Simulation summary

L12 GaFe3, (001) biaxial strain, ε = -2% by DFT-PBEsol → theoretical band gap 0.0 eV
HgTe (F-43m), at 2 GPa by BLYP → theoretical band gap 0.0 eV [expt.: HgTe (F-43m) at ambient pressure: band gap 0.0 eV (300 K)]
ordered Mg0.5Hg0.5Te (No. 115) by mBJ → theoretical band gap 1.3 eV
rhombohedral Al4C3 (R-3m), +2.4% uniaxial strain along [11-20] by PBEsol+D3 → theoretical band gap 0.9 eV [expt.: unstrained Al4C3 (R-3m): band gap 2.3 eV (single crystal, optical absorption)]
PdO2 (No. 164) by r2SCAN+D3(BJ) → theoretical band gap 1.2 eV
GaAgNi2 (No. 139) by r2SCAN-L → theoretical band gap 0.0 eV
InAg5Sb (No. 123) by DFT-r2SCAN → theoretical band gap 0.0 eV
Cd7MgSSe7 (No. 156) by DD-PBE0 → theoretical band gap 1.8 eV
BaMgF4 (Cmcm) by DFT-HSE06 → theoretical band gap 9.4 eV [expt.: BaMgF4 (Cmc21): optical gap 9.5 eV (absorption onset from transmission and excitation spectra)]
PbZnSeTe (P3m1), on the lattice of CdZnSeTe by LAK → theoretical band gap 0.6 eV
SrCaAl2Si2O8F2 (C2), -2.25% biaxial strain in the (010) plane, other dimensions held by DFT-HSE06 → theoretical band gap 7.5 eV
MnPd2Pb (Fm-3m), +2.4% biaxial strain in the (001) plane by r2SCAN+SOC → theoretical band gap 0.0 eV
Ga2PtPdCa (No. 119), using the CaPdCuGa2 cell parameters by DFT-PBEsol → theoretical band gap 0.0 eV
Sc4AsTe3 (No. 65), using the La4AsTe3 cell parameters by DFT-HSE06 → theoretical band gap 0.0 eV
Au3SbSe4 (No. 121) by DFT-HSE06 → theoretical band gap 0.0 eV
ZrK2Cl2I4 (No. 12) by DFT-HSE06 → theoretical band gap 2.7 eV
Co3RhFe2Ga2 (Fmmm) by HISS → theoretical band gap 0.0 eV
Ba2CaSeO6 (Fm-3m) by DFT-r2SCAN → theoretical band gap 3.1 eV
Al3GaP2As2 (No. 160) by r2SCANh → theoretical band gap 2.2 eV
Ag2InGaSSe3 (P1) by DFT-HSE06 → theoretical band gap 1.3 eV
Mg2TiO4 (C2/m) by GW (G₀W₀@r2SCAN) → theoretical band gap 4.9 eV
HfTeS4 (C2/m) by DD-RSH-CAM → theoretical band gap 1.5 eV
ordered AlP0.75Sb0.25 (No. 38), uniaxially strained by +2% along [100] by DFT-HSE06 → theoretical band gap 1.2 eV
LaAgSi (I41md) by HSE03 → theoretical band gap 0.0 eV
Rb2SrCd2S4 (C2/m) by DFT-r2SCAN → theoretical band gap 2.2 eV
ordered Sr0.25Ba0.75S (No. 123) by DFT-r2SCAN → theoretical band gap 2.6 eV
W2SnSe5Te (Cm) by HISS → theoretical band gap 0.7 eV
HfSnS2Se2 (P-3m1) by SG4 (remark: doubtful: the gap is so narrow that the bands may be crossed or inverted) → theoretical band gap 0.1 eV
Cd3BeTe4 (No. 121) by vdW-DF3-opt1 → theoretical band gap 1.1 eV
VCu3S3Te (No. 160) by DFT (LDA) → theoretical band gap 0.7 eV
CaB2C2 (No. 140) by PBEsol0 → theoretical band gap 1.6 eV
Zn4Mg2TeSSe4 (No. 12), using the Mg2Cd4TeSSe4 cell parameters by DFT-HSE06 → theoretical band gap 0.3 eV